formula	space group	functional	volume [Å³ per atom]	expt.
O5 Ti3	P2/c, No. 13	r2SCAN+U	10.9	volume = 10.72 Å³/atom (150 K, diffraction)